Computed values

We ran DFT-PBEsol on tetragonal PbTiO₃ [No. 99] and found that its mean atomic volume is 12.7 A^3/atom. Experiment gives it a volume of 12.62 Å³/atom (298 K, diffraction).

When YSAG (Y₃Sc₂Al₃O₁₂) is calculated with DFT-r2SCAN, the mean atomic volume is 11.7 A^3/atom. Experimentally, it has a volume of 11.55 Å³/atom (diffraction).